r²SCAN run on Ga3Pt4MnSr2 in P-4m2 finished: bare plasma frequency ω_pl = 2.64 eV, rms band velocity at the Fermi level = 3.48 ×10⁵ m/s, ρ_0λ product = 26.8 ×10⁻¹⁶ Ω m², min. plasma freq. = 2.37 eV, plasma frequency along the direction where it is highest = 2.77 eV, electrical resistivity times electron mean free path (ρ·λ) for transport along the best axis = 23.8 ×10⁻¹⁶ Ω m²
r²SCAN run on CoLaBN in P4/nmm finished: ΔE_f = -0.97 eV per atom
r²SCAN run on RbBeAmF6 in P21/m finished: calculated E_g^dir = 0.91 eV, calculated band gap including spin-orbit coupling = 0.57 eV
r²SCAN run on CaNpO2(SeO3)2 in P-1 finished: ΔE_f = -2.08 eV per atom
HSE06 run on 2H-gallium(II) sulfide finished: calculated bandgap energy = 2.40 eV; vs measured: band gap 2.5 eV
r²SCAN run on Ga2IrSr in R-3m finished: R(450 nm) = 53 %, R(550 nm) = 54 %, R(633 nm) = 57 %, R(650 nm) = 57 %
r²SCAN run on AlNb2Ti6 in C2/m finished: NN Ti–Al separation = 2.82 Å, NN Ti–Nb separation = 2.82 Å
r²SCAN run on Cr2Al in I4/mmm finished: maximum sphere-projected spin moment = 2.38 μ_B; vs measured: ordered moment 0.95 μB (for Cr)
r²SCAN run on NbRh2Au in P4/mmm finished: average partial charge on niobium by Bader partitioning = 1.53 e, average partial charge on rhodium by Bader partitioning = -0.43 e, average partial charge on gold by Bader partitioning = -0.67 e
r²SCAN run on Ba4Pd3Ga in Pmm2 finished: real part of the relative permittivity at 633 nm = 0.24, dielectric loss factor ε″ at 633 nm wavelength = 11
r2SCAN+rVV10 run on C6H4N3Cl in P-1 finished: VB1–VB2 splitting = 0.14 eV
r²SCAN run on AlPd2Pr in Pnma finished: ΔE_f = -0.89 eV per atom
r²SCAN run on Zn4CuRu in Cmmm, Ru-99 Mossbauer data finished: δ_IS (Ru, rel. to Ru metal) = -0.33 mm/s, quadrupole coupling eQV_zz at the Ru site = 0.57 mm/s, V_zz(Ru) = 7.42 ×10²¹ V/m², Ru-site field-gradient asymmetry parameter = 0.36
r²SCAN run on AlFe14W in P4/mmm finished: net magnetization = 2.13 μB per atom
r²SCAN run on Pt2GeSi in P21/m finished: R(450 nm) = 51 %, R(550 nm) = 45 %, R(633 nm) = 44 %, R(650 nm) = 44 %
r²SCAN run on Pt2PdLa in P4/mmm finished: average partial charge on lanthanum by Bader partitioning = 1.55 e, average partial charge on palladium by Bader partitioning = -0.27 e, average partial charge on platinum by Bader partitioning = -0.64 e
r2SCAN+rVV10 run on Ca6As2PI3 in C2/m finished: average partial charge on calcium by Bader partitioning = 1.45 e, average partial charge on arsenic by Bader partitioning = -2.03 e, average partial charge on phosphorus by Bader partitioning = -2.06 e, average partial charge on iodine by Bader partitioning = -0.86 e
r2SCAN+rVV10 run on Pu3TlK4Se8 in R-3m finished: NN Pu–Se separation = 2.90 Å, NN Tl–Se separation = 3.03 Å, NN K–Se separation = 3.22 Å
r2SCAN shifted to the HSE06 gap run on ZnLu2O4 in Fd-3m finished: direct optical absorption onset E_onset at 10 μm⁻¹ = 6.06 eV, direct absorption coefficient at 589 nm = 0.00 per μm, ideal solar cell efficiency for a 0.5 μm thick absorber with direct absorption only = 0.0 %
r2SCAN with spin–orbit coupling run on ScCdLiCl6 in P-31c finished: valence-band spin splitting = 0.00 meV, k-linear spin-splitting coefficient of the valence band = 0.00 eV Å, SOC-induced conduction-band spin splitting = 0.00 meV, CB spin-splitting coefficient α = 0.00 eV Å
r2SCAN+U run on Ba3Mn2O6 in I4/mmm finished: V/N = 15.4 Å3/atom
r²SCAN run on Cu3ZrGe2 in C2/m finished: average partial charge on zirconium by Bader partitioning = 1.57 e, average partial charge on copper by Bader partitioning = -0.07 e, average partial charge on germanium by Bader partitioning = -0.68 e
r2SCAN+U+rVV10 shifted to the HSE06 gap run on VPuInCl6 in P-31c finished: long-wavelength refractive index = 1.84, optical permittivity ε_opt = 3.38, refractive index n (λ = 589 nm) = 1.90, birefringence Δn at long wavelengths = 0.044, Δn(589 nm) = 0.074, direct optical absorption onset E_onset at 1 μm⁻¹ = 2.74 eV
r²SCAN run on KAsTeO6 in P312 finished: ΔE_f = -1.41 eV per atom
r²SCAN run on GaTlGeF6 in C2 finished: V/N = 17.7 Å3/atom
r²SCAN run on SnCu3La2Ge4 in P-4m2 finished: NN Cu–Ge separation = 2.39 Å, NN Sn–Ge separation = 2.69 Å, NN La–Ge separation = 3.24 Å
HSE06 run on CsBe2(HPO4)(PO4) in P-1 finished: calculated bandgap energy = 7.56 eV
r2SCAN+U run on Ta4MnBa3O15 in P4/mbm finished: average partial charge on barium by Bader partitioning = 1.63 e, average partial charge on manganese by Bader partitioning = 2.06 e, average partial charge on tantalum by Bader partitioning = 3.04 e, average partial charge on oxygen by Bader partitioning = -1.27 e
r²SCAN run on CsSeO2Cl in P21/m finished: m_e* along a = 0.25 m_0, electron effective mass m_e* along the b direction = 6.0 m_0, m_e* (⊥ ab) = 38 m_0
r2SCAN+rVV10 run on BiEu2Ba2SbO in I4mm finished: per-atom electron population of the occupied Ba(5p) states = 5.9, band center ε_5p − E_F of occupied Ba states = -14.39 eV, per-atom electron population of the occupied Eu(5d) states = 1.3, band center ε_5d − E_F of occupied Eu states = -3.30 eV, per-atom electron population of the occupied Eu(4f) states = 6.9, band center ε_4f − E_F of occupied Eu states = -0.32 eV
r2SCAN+rVV10 run on ScTbK2Te4 in P2/m finished: electron effective mass for density of states calculations = 1.4 m_0, effective density of states in the conduction band at room temperature = 4e+19 cm⁻³, energy separation to the next conduction band = 0.02 eV, effective mass (holes) = 0.47 m_0, valence band DOS mass = 0.85 m_0, hole effective density of states (Nv) at room temperature = 2e+19 cm⁻³
r2SCAN+rVV10 run on cubic Na3Sb in Fm-3m finished: V/N = 25.6 Å3/atom; vs measured: Na3Sb (P63/mmc): volume 29.48 Å³/atom (diffraction)